## BaBr2 (P-3m1)
r2SCAN+rVV10 results
calculated band-gap energy: 4.8 eV

## orthorhombic CsPbF3 (Amm2, #38)
HSE results
calculated smallest direct gap: 4.38 eV

## cubic LiHg3 (Pm-3m, #221)
r²SCAN results
volume per atom: 22 Å^3/atom

## SrCaTl (Pnma), wavelength: 300, thickness: 10
PBEsol, for the best-conducting or the mean polarisation results
remark: above a zero of ε1 at 0.75 eV that is too damped to count
lowest plasmon excitation energy (polarization-averaged or polarized along the best-conducting direction): 9.48 eV

## cubic Ti3ZnC (Pm-3m, #221), wavelength: 633, thickness: 10
GGA-PBEsol results
plasma energy (minimum over polarisation directions): 3.41 eV
second-largest principal plasma energy ħω_p as a fraction of the largest: 1
spectral reflectance at 633 nm: 50 %
plasmonic figure of merit −ε′/ε″ at 633 nm: 0.00
CIELAB lightness: 81
CIELAB red–green component: -7

## PdPtBi2 (P-3m1)
GGA-PBEsol results
resistivity anisotropy ρ_max/ρ_min: 1.58
lowest principal resistivity ρ_min at 300 K (phonon scattering only): 10.49 micro-ohm cm
resistivity of a square wire of width 8 nm at 300 K: 21.4 micro-ohm cm
electron mean free time in the Drude model at 300 K: 8.6 fs
Drude plasma frequency ω_p from PBEsol: 6.90 eV
phonon-limited electrical resistivity at 77 K from the Ziman formula: 2.62 micro-ohm cm

## monoclinic La6B2N7 (C2/m, #12)
r2SCAN+rVV10 results
calculated band-gap energy: 0.0 eV

## orthorhombic CsHgScSe3 (Pnma, #62)
r2SCAN, of the electrons alone, at long wavelengths results
double refraction: 0.654
refraction index: 2.519

## monoclinic SbSBr (P2_1/m, #11)
r2SCAN+D4 results
volume per atom: 29 Å^3/atom
expt.: SbSBr (Pnma): volume = 26.75 Å³/atom (diffraction)

## orthorhombic La3InS6 (Pnn2, #34)
r²SCAN results
ΔE_f: -2.1 eV/atom

## Li2GeSe3 (Cmc21)
HSE results
volume per atom: 24 Å^3/atom

## Ba2SmTaO6 (I4/m)
r²SCAN results
ΔE_f: -3.4 eV/atom

## LaCl2 (I4/mmm)
r2SCAN+rVV10 results
density ρ: 4.68 g/cm³
E_hull (compound itself excluded from the hull): 50 meV/atom
cohesive energy per atom: 4.80 eV/atom
DOS(E_F): 0.30 per eV per atom

## Ba2PtTe (Fm-3m)
r2SCAN+rVV10 results
remark: without LO-TO splitting
highest Γ-point phonon frequency: 107 cm^-1

## monoclinic NaSbSe2 (Cc, #9)
a fit to the RPA's screening (on r2SCAN's bands) results
screening parameter μ: 1.12 Å⁻¹

## Pb2MgUO6 (R3)
r²SCAN results
magnetic moment per atom: 0.0 Bohr magnetons per atom

## hexagonal SrLaPt2Sb2 (P6_3/mmc, #194)
r²SCAN results
volume per atom: 26 Å^3/atom

## hexagonal MgPdSb (P6_3mc, #186)
r²SCAN results
width of the transparency window above the lowest plasmon: 0.00 eV
hyperbolic bandwidth: 0.00 eV
C* (CIE L*C*h): 29
CIELAB lightness: 55
CIELAB red–green component: 16
CIE 1976 colour parameter b*: -24

## YbCu4In (F-43m)
r²SCAN results
bulk resistivity at room temperature: 12 micro-ohm cm

## rhombohedral KCaF3 (R3c, #161)
GGA-PBEsol results
ΔE_f: -3.5 eV/atom

## orthorhombic K2Te3 (Immm, #71)
r2SCAN+rVV10 results
density ρ: 4.25 g/cm³
E_hull (compound itself excluded from the hull): 6 meV/atom
cohesive energy per atom: 2.72 eV/atom

## tetragonal YTe5 (P4/nmm, #129), wavelength: 633, thickness: 10
PBE, for the best-conducting or the mean polarisation results
lowest plasmon excitation energy (polarization-averaged or polarized along the best-conducting direction): 16.06 eV

## cubic CuZnAs (F-43m, #216)
HSE results
calculated band-gap energy: 0.1 eV

## triclinic CdAlCl4 (P-1, #2)
r2SCAN+D4 results
density ρ: 2.83 g/cm³